DFT results

Formula	Space group	Case	Functional	Result	experiment
GeSiS3	P21	-	r2SCAN+rVV10	volume 24.2 Å³ per atom	-
KEuSi	Cmcm	-	r2SCAN+rVV10	shear modulus G 10 GPa; Young's modulus 25 GPa	-
KSnP(101̄0) surface	P6₃mc	-	r²SCAN	WF 2.83 eV	-
Sc₃Mn₁₈Sn₁₉	P6/mmm	-	r²SCAN	formation enthalpy -0.09 eV atom⁻¹	-
Na₃TaTe₄	Pmn2₁	-	r2SCAN+rVV10	shear modulus G 8 GPa; Young's modulus 21 GPa	-
NaBiTeS	F4̄3m	-	r2SCAN+rVV10	shear modulus G 25 GPa; Young's modulus 61 GPa	-
Cs₅Rb₁₀Cu₁₅SbO₄(AsO₄)₉	Cm	-	HSE06	calculated electronic band gap 1.43 eV	-
Ag₃WAsSe₃	R3m	-	r2SCAN+rVV10	magnetic moment 0.00 μB/atom	-
Hf₂SnO₅	C2/c	N-for-O substitution	the study of a defect in HSE06 (with r2SCAN+rVV10's lattice and size correction)	HSE06 defect acceptor level above the VBM 0.45 eV; HSE06 depth of the defect's deepest level from the nearer band edge 0.45 eV	-
Zr2WRe3	R-3m	(11-23) surface	r²SCAN	WF 4.27 eV	-
TiWFe₄Al₂(102) surface	I4₁/amd	no spin	r²SCAN	γ_surf 3.23 J/m²	-
Bi₂B₃Br₃	P1	-	HSE06	calculated electronic band gap 2.10 eV	-
Li2TbYTe4	Cm	-	r2SCAN+rVV10	shear modulus G 23 GPa; Young's modulus 58 GPa	-
Ca2Ir2In	C2/c	-	r²SCAN	formation enthalpy -0.53 eV atom⁻¹	-
Cu2Sb-type MnAlGe	P4/nmm	-	r²SCAN	volume 14.8 Å³ per atom	volume = 15.15 Å³/atom (diffraction)
BaY2O4	P2/m	-	r²SCAN	ρ 4.92 g/cm^3; formation energy with respect to competing phases 145 meV per atom; E_coh 6.53 eV atom⁻¹	-